First-principles data

crystal, symmetry, system, functional, remark, result, measured
rhombohedral GaF₃, -, using the AlF₃ cell parameters, DFT (PBE), without LO-TO splitting, highest-frequency Γ mode without LO–TO splitting 638 1/cm, -
L21 Co₂MnGa, -, -, PET-OMat-S (machine-learned potential), -, polycrystalline longitudinal elastic wave velocity vl 6.156 km/s; polycrystalline transverse sound velocity 3.402 km/s; Debye temperature from elastic wave velocities 499.6 K, "Debye temperature = 360 K (L21 full Heusler, single crystal, calorimetric, specific heat)"
CoZn, P-6m2, +1.5% biaxial strain parallel to (0001), r2SCAN meta-GGA, -, DOS near EF (about ±0.2 eV) 0.684 states/eV per atom; average Fermi velocity 4.083 10⁵ m/s; spin polarisation near the Fermi level -63.38 %; maximum local spin moment 1.821 Bohr magnetons, -
cubic double perovskite Ba₂ZnReO₆, -, -, DFT (PBEsol), -, theoretical band gap Eg 0.00 eV, -